r2SCAN meta-GGA run on CaAu2Al (Pnma) finished: lattice parameter along the a axis = 7.525 angstrom, lattice parameter b = 7.108 angstrom, lattice constant c = 6.108 angstrom
r2SCAN meta-GGA run on NbAuAl (P-6m2), point defect Ge_Al, 1 in 12 finished: lattice parameter along the a axis = 4.394 angstrom, lattice constant c = 3.023 angstrom, mean dopant-site bond length (CN = 3) = 2.583 angstrom, ΔV/V (per-atom volumes) = -0.102 %
r2SCAN meta-GGA run on B2 VRu, point defect Sn_V, 1 in 16 finished: lattice parameter along the a axis = 3.002 angstrom, mean dopant-site bond length (CN = 8) = 2.682 angstrom, ΔV/V (per-atom volumes) = 1.544 %
r2SCAN meta-GGA run on monoclinic tungsten diphosphide, point defect Sn_W, 1 in 12 finished: lattice parameter along the a axis = 8.576 angstrom, lattice parameter b = 3.272 angstrom, lattice constant c = 7.438 angstrom, mean dopant-site bond length (CN = 11) = 2.865 angstrom, ΔV/V (per-atom volumes) = 2.935 %
r2SCAN meta-GGA run on brookite TiO2 (Pbca) finished: lattice parameter along the a axis = 5.132 angstrom, lattice parameter b = 9.191 angstrom, lattice constant c = 5.457 angstrom, calculated density = 4.122 g cm⁻³, mean nearest-neighbor separation = 1.878 angstrom, mean interatomic distance between titanium and its 6 nearest neighbouring atoms = 1.961 angstrom; vs lab value: a = 5.145, b = 9.184, c = 5.447 Å (diffraction, on the paper's own axes), density = 4.14 g/cm³ (brookite)
GGA-PBEsol run on Fe3Pd4Co (I4/mmm) finished: lattice parameter along the a axis = 3.751 angstrom, lattice constant c = 14.87 angstrom, calculated density = 10.35 g cm⁻³, mean nearest-neighbor separation = 2.637 angstrom, mean interatomic distance between cobalt and its 12 nearest neighbouring atoms = 2.641 angstrom
r2SCAN meta-GGA run on SrPt2In2 (P-1), point defect Al_In (4-fold site), 1 in 12 finished: lattice parameter along the a axis = 4.608 angstrom, lattice parameter b = 4.858 angstrom, lattice constant c = 10.38 angstrom, mean dopant-site bond length (CN = 4) = 2.549 angstrom, ΔV/V (per-atom volumes) = -1.100 %
r2SCAN meta-GGA run on Cs2YbCl4 (I4/mmm) finished: lattice parameter along the a axis = 5.313 angstrom, lattice constant c = 17.27 angstrom, calculated density = 3.955 g cm⁻³, mean nearest-neighbor separation = 2.897 angstrom, average nearest-neighbor distance for chlorine atoms = 2.674 angstrom
r2SCAN meta-GGA run on Ba2LaNbO6 (C2/m) finished: lattice parameter along the a axis = 10.53 angstrom, lattice parameter b = 6.092 angstrom, lattice constant c = 6.171 angstrom
GGA-PBEsol run on MnPdTe (R3m), manganese-site vanadium, 1 in 8 finished: lattice parameter along the a axis = 4.404 angstrom, lattice constant c = 10.75 angstrom, mean dopant-site bond length (CN = 4) = 2.746 angstrom, ΔV/V (per-atom volumes) = 0.080 %
GGA-PBEsol run on Ca2PtPd3Ga4 (C222), point defect Zn_Ga (site 2 of 3), 1 in 12 finished: lattice parameter along the a axis = 5.759 angstrom, lattice parameter b = 5.750 angstrom, lattice constant c = 11.00 angstrom, mean dopant-site bond length (CN = 4) = 2.571 angstrom, ΔV/V (per-atom volumes) = -0.181 %
r2SCAN meta-GGA run on CsZn4As3 (P4/mmm) finished: lattice parameter along the a axis = 4.172 angstrom, lattice constant c = 10.70 angstrom; vs lab value: a = 4.179, c = 10.571 Å (200 K, diffraction)
r2SCAN meta-GGA run on PtPd12Sn3 (P4/mmm), point defect Ni_Pd (site 2 of 5), 1 in 24 finished: lattice parameter along the a axis = 4.008 angstrom, lattice constant c = 15.56 angstrom, mean dopant-site bond length (CN = 12) = 2.787 angstrom, ΔV/V (per-atom volumes) = -0.819 %
r2SCAN meta-GGA run on Ni2ZnPb4 (C2/m) finished: lattice parameter along the a axis = 7.745 angstrom, lattice parameter b = 4.455 angstrom, lattice constant c = 9.260 angstrom, calculated density = 10.96 g cm⁻³, mean nearest-neighbor separation = 2.666 angstrom, mean interatomic distance between lead and its 4 nearest neighbouring atoms = 2.811 angstrom
r2SCAN meta-GGA run on WRh3Al2 (P4/mmm) finished: lattice parameter along the a axis = 2.866 angstrom, lattice constant c = 9.959 angstrom, calculated density = 11.09 g cm⁻³, mean nearest-neighbor separation = 2.588 angstrom, mean interatomic distance between tungsten and its 12 nearest neighbouring atoms = 2.792 angstrom
r2SCAN meta-GGA run on B2 WMo (Pm-3m), tungsten-site vanadium, 1 in 16 finished: lattice parameter along the a axis = 3.154 angstrom, mean dopant-site bond length (CN = 8) = 2.719 angstrom, ΔV/V (per-atom volumes) = -0.461 %